Computed values

r2SCAN run on BaPdO2 [Cmcm] finished: O quadrupolar coupling constant CQ (absolute value) = 5.43 MHz, highest zero-field quadrupole resonance frequency of the O nuclei = 1.62 MHz
r2SCAN run on HfPt2Cu [I4/mmm] finished: Cu quadrupolar coupling constant CQ (absolute value) = 20.8 MHz, highest zero-field quadrupole resonance frequency of the Cu nuclei = 10.4 MHz
r2SCAN run on La2Ni3CuP4 [P-4m2] finished: Cu quadrupolar coupling constant CQ (absolute value) = 5.48 MHz, highest zero-field quadrupole resonance frequency of the Cu nuclei = 2.74 MHz
r2SCAN run on Au8In2Sb [P-1] finished: Sb quadrupolar coupling constant CQ (absolute value) = 139 MHz, highest zero-field quadrupole resonance frequency of the Sb nuclei = 39.3 MHz
r2SCAN run on CuCl-IV finished: Cl quadrupolar coupling constant CQ (absolute value) = 14.4 MHz, highest zero-field quadrupole resonance frequency of the Cl nuclei = 7.19 MHz
r2SCAN run on ferroelectric LiNbO3 [R3c] finished: Nb quadrupolar coupling constant CQ (absolute value) = 25.2 MHz, highest zero-field quadrupole resonance frequency of the Nb nuclei = 4.20 MHz, Vzz at the O nucleus = 2.04 ×10²¹ V/m², EFG asymmetry parameter η at the O site = 0.91, O quadrupolar coupling constant CQ (absolute value) = 1.26 MHz, highest zero-field quadrupole resonance frequency of the O nuclei = 0.339 MHz; vs expt.: quadrupole coupling = 22.02 MHz (for Nb, for ⁹³Nb)
r2SCAN+rVV10 run on SrCaAg2Cl6 [R3] finished: Ca quadrupolar coupling constant CQ (absolute value) = 0.138 MHz, highest zero-field quadrupole resonance frequency of the Ca nuclei = 0.029 MHz
r2SCAN+rVV10 run on C15H11BrF3NO2S [P21] finished: S quadrupolar coupling constant CQ (absolute value) = 28.6 MHz, highest zero-field quadrupole resonance frequency of the S nuclei = 15.1 MHz, Vzz at the Br nucleus = 79.6 ×10²¹ V/m², EFG asymmetry parameter η at the Br site = 0.06, Br quadrupolar coupling constant CQ (absolute value) = 594 MHz, highest zero-field quadrupole resonance frequency of the Br nuclei = 297 MHz